DFT results

tetragonal LaAgSi (space group #109), +2.4% biaxial strain in the (001) plane / optB86b-vdW / electronic density of states near the Fermi level (within about 0.2 eV): 0.809 states/eV per atom
VRhSn (space group F-43m) / r2SCAN meta-GGA / bulk modulus: 162 GPa
tetragonal RhPd2In3 (space group #123) / WC / electronic density of states near the Fermi level (within about 0.2 eV): 0.470 states/eV per atom
orthorhombic MgHg2Se2Te (space group #44) / N12 / shear modulus (VRH average): 14.31 GPa / polycrystalline Young's modulus (Hill): 38.55 GPa / ν_H: 0.347 / polycrystalline longitudinal sound velocity: 3.068 km/s / polycrystalline shear wave velocity: 1.484 km/s / Debye temperature Θ_D from the average sound velocity: 159.3 K
orthorhombic AlBNAs (space group #25) / r2SCAN meta-GGA (remark: without LO-TO splitting) / highest Γ-point phonon frequency: 821 cm^-1
tetragonal Al2NP (space group #115), -1.6% uniaxial strain along [100] / r2SCAN meta-GGA / strain energy per atom: 2.092 meV per atom / σ (uniaxial, tension positive): -2.887 GPa
MnCu2Sb (space group Fm-3m) / TM / electronic density of states near the Fermi level (within about 0.2 eV): 0.439 states/eV per atom / mean magnitude of the group velocity on the Fermi surface: 4.546 10⁵ m/s / spin polarisation in the vicinity of the Fermi level: -34.50 % / largest atomic spin magnetic moment: 3.608 μB
tetragonal HfVO4 (space group #109) / SevenNet-0 (machine-learned potential) / highest Gamma-point phonon wavenumber of the calculated cell: 735.9 cm^-1
rhombohedral InGeTe2 (space group #166), -1% uniaxial strain along [1-100] / r2SCAN+SOC / electronic density of states near the Fermi level (within about 0.2 eV): 0.380 states/eV per atom / mean magnitude of the group velocity on the Fermi surface: 7.630 10⁵ m/s / strain energy per atom: 0.432 meV per atom / σ (uniaxial, tension positive): -0.507 GPa
rhombohedral Ba3PtAu2P3 (space group #155) / DFT (PBEsol) / bulk modulus: 73 GPa
ZrPdAg (space group I4mm) / DFT (PBEsol) / electronic density of states near the Fermi level (within about 0.4 eV): 0.485 states/eV per atom
cubic ordered Sr0.25Ca0.75O (space group #215) / DFT (PBEsol) / shear modulus (VRH average): 17.97 GPa / polycrystalline Young's modulus (Hill): 50.04 GPa / highest Gamma-point phonon wavenumber of the calculated cell: 444.2 cm^-1 / ΔE_mix vs. F-43m CaO and F-43m SrO: 10.24 meV per atom / ν_H: 0.392 / polycrystalline longitudinal sound velocity: 5.724 km/s
orthorhombic Cd3Se2S (space group #36) / r2SCAN meta-GGA / crystal density: 5.276 g/cc / mean NN distance: 2.583 Å / lattice parameter a: 12.85 Å / b-axis length: 7.411 Å / c-axis length: 6.971 Å / average nearest-neighbor distance around S (CN = 4): 2.549 Å
tetragonal Al4AsS3 (space group #139), +2.4% uniaxial strain along [001] / TM / volume per atom: 17.1 Å³/atom
HfCuSiP (space group P4/nmm) / PET-OMAD-S (machine-learned potential) (remark: without LO-TO splitting) / highest Γ-point phonon frequency: 350 cm^-1
tetragonal cadmium thiogallate (space group #111) / DFT (PBEsol) (remark: without LO-TO splitting) / highest Γ-point phonon frequency: 344 cm^-1; vs experiment: CdGa2S4 (I-4): highest zone-centre phonon 363 cm⁻¹ (single crystal, room-temperature Raman)